Calculated properties

- RbSbF6 in Fm-3m: HSE06 (remark: doubtful: two programs disagree under PBEsol) mean distance from the Rb site to its 6 nearest neighbours 2.814 Å
- Lu4SnC2Bi in P-6m2: HSEsol bulk modulus 95 GPa
- Mg3ZnSe4 in R-3m: HSEsol calculated band gap 1.69 eV
- CsYHgBr6 in P312: PBEsol formation energy -1.54 eV/atom
- RbAgPtF6 in P312: r²SCAN-L volume 19.0 Å³/atom
- GaAl5N3As3 in P3m1: LAK (remark: doubtful: it includes the strain energy of another functional's geometry) formation energy -0.56 eV/atom
- MgBe5S2Te4 in P3m1, under uniaxial strain of +1.5% in the [0001] direction: TPSSh calculated smallest direct gap 1.621 eV, energy relative to the unstrained cell 1.855 meV/atom, uniaxial stress, positive in tension 1.900 GPa
- MoSSe in P3m1: HSE06+D3(BJ) calculated smallest direct gap 1.518 eV
- NbVW in I4mm: WC density of states within about 0.2 eV of the Fermi level 1.070 states/eV per atom, mean Fermi velocity 4.369 10⁵ m/s
- SrCu2O3 in Pmmn: MACE-MPA-0 (machine-learned potential) volume 13.7 Å³/atom
- Ta2Cu in I4/mcm: EAM (force field) elastic constant C44 51.61 GPa, Poisson's ratio (Hill average) 0.358, longitudinal speed of sound in a polycrystal 3.840 km/s, transverse speed of sound in a polycrystal 1.806 km/s, elastic Debye temperature 241.0 K
- YAg2In in Fm-3m: PBEsol density of states within about 0.2 eV of the Fermi level 0.344 states/eV per atom, mean Fermi velocity 7.281 10⁵ m/s, Drude plasma energy (mean over directions) 4.886 eV, resistivity times mean free path, ρλ (mean over directions) 15.30 10⁻¹⁶ Ω m²
- Ti3VC2N2 in Cmmm: HSE06 calculated band gap 0.00 eV
- Ga2S2Se in Cc, -3% biaxial strain in the (001) plane, other dimensions held: Hartree-Fock (remark: without LO-TO splitting) highest zone-center phonon 436 cm-1
- MgScPtRh in F-43m: r2SCAN (remark: without LO-TO splitting) highest zone-center phonon 300 cm-1
- Rb2MnCl4Br2 in I4/mmm: HSE06 lowest optical phonon at the zone centre (negative if imaginary) 25.75 cm⁻¹
- CuGaSe2 in P-4m2: PET-OMAD-S+D3(BJ) (machine-learned potential) (remark: without LO-TO splitting) highest zone-center phonon 264 cm-1 [lab value: CuGaSe2 (I-42d): highest zone-centre phonon = 257 cm⁻¹ (polarised infrared reflectivity)]
- Ir2Al2Ge in P-3m1: PBEsol lowest optical phonon at the zone centre (negative if imaginary) 120.7 cm⁻¹
- Sr3CaS4 in Pm-3m: SevenNet-l3i5+D3(BJ) (machine-learned potential) formation energy -2.30 eV/atom
- RuOI2 in Immm: r²SCAN+D3(BJ) (remark: without LO-TO splitting) highest zone-center phonon 718 cm-1
- Zr2FeZn3 in R-3m: optB86b-vdW density of states within about 0.4 eV of the Fermi level 0.930 states/eV per atom, largest spin moment on one atom 1.598 μB
- Al4BAs3P2 in R3m: N12 calculated smallest direct gap 0.577 eV
- O3-NiO2: rVV10 calculated smallest direct gap 1.021 eV
- Rb2HfF6 in P-3m1: DD-r²SCANH calculated band gap 13.11 eV
- KBeN in Cmce: mBJ electron effective mass 0.72 m_e
- Pb4SSe3 in P4/mmm: HSE06 lowest optical phonon at the zone centre (negative if imaginary) -50.87 cm⁻¹
- Al2TaC3 in P-3m1, +2% biaxial strain in the (10-10) plane: r2SCAN density of states within about 0.2 eV of the Fermi level 0.275 states/eV per atom, energy relative to the unstrained cell 11.59 meV/atom, mean in-plane stress, positive in tension 8.713 GPa
- InSn in P2_1/m: r2SCAN density of states within about 0.2 eV of the Fermi level 0.454 states/eV per atom, mean Fermi velocity 11.62 10⁵ m/s, Drude plasma energy (mean over directions) 9.966 eV, resistivity times mean free path, ρλ (mean over directions) 7.316 10⁻¹⁶ Ω m²
- NiTe5 in P2/m: HISS density of states within about 0.4 eV of the Fermi level 0.301 states/eV per atom
- MgAuCuSn in F-43m: r2SCAN volume 17.8 Å³/atom
- MgHgTe2 in P3m1: PET-MAD-S 1.6 (machine-learned potential) elastic constant C44 11.52 GPa, Poisson's ratio (Hill average) 0.335, longitudinal speed of sound in a polycrystal 3.113 km/s, transverse speed of sound in a polycrystal 1.549 km/s, elastic Debye temperature 158.6 K
- ZnCdSSe in Cm, 0.5 GPa: PBEsol (remark: doubtful) static dielectric constant 9.9